Formula	Space group	Case	Functional	Remark	Result	lab value
InNbSi2	R3m	(11-20) surface, 6.9 Å film	PBEsol	-	E_surf 1.13 J/m²	-
MnNaP	P4/nmm	substitutional S impurity at the P site, 25% S	r²SCAN	-	density of states N(E) averaged over approximately EF ± 0.4 eV 0.523 states/eV per atom; degree of spin polarisation around EF -13.05 %; total spin magnetic moment of the cell 9.23 μ_B; max. atomic spin moment ms 2.328 μ_B	-
WTi	Cmmm	-	PBEsol	-	density of states N(E) averaged over approximately EF ± 0.4 eV 1.188 states/eV per atom	-
GaAl5Sb6	Cm	-	r²SCAN	-	smallest interatomic separation 2.664 Å	-
Si2N2O (disilicon dinitride oxide)	Cmc2_1	(010)-oriented surface, 8.3 Å film	PET-OMat-S (machine-learned potential)	-	E_surf 2.05 J/m²	-
VTi5C6	C2/m	-	PET-OMat-S (machine-learned potential)	without LO-TO splitting	highest Γ-point phonon frequency 716 1/cm	-
GeSb2Se4	R3m	2D sheet, 1 layer	vdW-DF-cx	-	formation energy from the elements -0.21 eV per atom	-
Zr2HfN3	P-3m1	-	PET-MAD-S 1.6 (machine-learned potential)	-	shear modulus (VRH average) 131.9 GPa; Young's modulus (Voigt–Reuss–Hill average) 327.2 GPa; elastic stiffness constant C11 376.6 GPa; elastic stiffness constant C12 109.5 GPa; elastic stiffness constant C13 145.5 GPa; elastic stiffness constant C33 339.1 GPa	-
AuCa2N	P2_1/m	neutral Ca vacancy (15-fold site), 32-atom cell, from the pure elements	PBEsol	doubtful	defect formation enthalpy ΔHf 4.31 eV	-
(10-10) GaPtY surface	P-62m	12.6 Å film	r²SCAN	-	E_surf 1.57 J/m²	-
AlAs (aluminum arsenide)	-	neutral Al vacancy, 32-atom cell, Al-rich	PBE+D3(BJ)	doubtful: it includes the strain energy of another functional's geometry	defect formation enthalpy ΔHf 4.18 eV	-
Sc2InAlN4	Pmm2	-	r²SCAN	-	me* 0.56 m₀	-
(11-20) PtPdF6 surface	R-3	13.2 Å film	PET-MAD-S 1.6 (machine-learned potential)	-	E_surf 0.64 J/m²	-
ordered Cd0.6Zn0.4O	R-3m	neutral Cd antisite on the Zn site, 30-atom cell, from the pure elements	r²SCAN	doubtful: it includes the strain energy of another functional's geometry	defect formation enthalpy ΔHf 0.64 eV	-
K2PtC2	P-3m1	(11-20) surface, 7.6 Å film	r²SCAN	-	ionisation energy 2.61 eV	-
3R-niobium disulfide	-	2D sheet, 5 layers	PBE+D3(BJ)	-	cleaving energy 0.60 J/m²	-
WRh3	P63/mmc	under +1% of biaxial strain in the (0001) plane	PBE	-	a-axis lattice constant 5.560 Å; lattice constant c 4.346 Å	unstrained WRh3 (P63/mmc): a = 5.453, c = 4.35 Å (diffraction)
GaAlIn4Se6	-	2D sheet	PBE+D3	doubtful: it includes the strain energy of another functional's geometry	enthalpy of mixing from the two-dimensional end members In2GaSe3 and In2AlSe3 of the same structure type 0.581 meV/atom	-
TiN (titanium nitride)	-	(110)-oriented slab, about 9 Å thick, with Ta for the outermost Ti	revPBE	-	density of states N(E) averaged over approximately EF ± 0.2 eV 0.449 states/eV per atom; degree of spin polarisation around EF 6.25 %; max. atomic spin moment ms 0.165 μ_B	-
ZrHfYLi	P3m1	neutral interstitial Li, 36-atom cell, from the pure elements	PBEsol	doubtful: the cells may differ in a second way, such as a distortion that only some of them made, so their differences needn't come from the stated change	defect formation enthalpy ΔHf -0.23 eV	-
(11-20) NiCo2Si6 surface	P-3m1	5.6 Å film	LDA	-	density of states N(E) averaged over approximately EF ± 0.2 eV 0.520 states/eV per atom	-
BiSbSeTe2	P1	neutral Bi vacancy (next to 2 Se and 4 Te), 30-atom cell, from the pure elements	PBE+D3	doubtful: it includes the strain energy of another functional's geometry	defect formation enthalpy ΔHf 2.00 eV	-
(11-20) Zn5S2Se2Te surface	R3m	4.0 Å film	PBE	-	CBM depth below vacuum 2.42 eV	-
ordered Ge0.25Si0.75O2	C2	substitutional Al impurity at the Si site (site 2 of 2), 1 in 6	PBEsol	-	total spin magnetic moment of the cell 0.999 μ_B; max. atomic spin moment ms 0.139 μ_B	-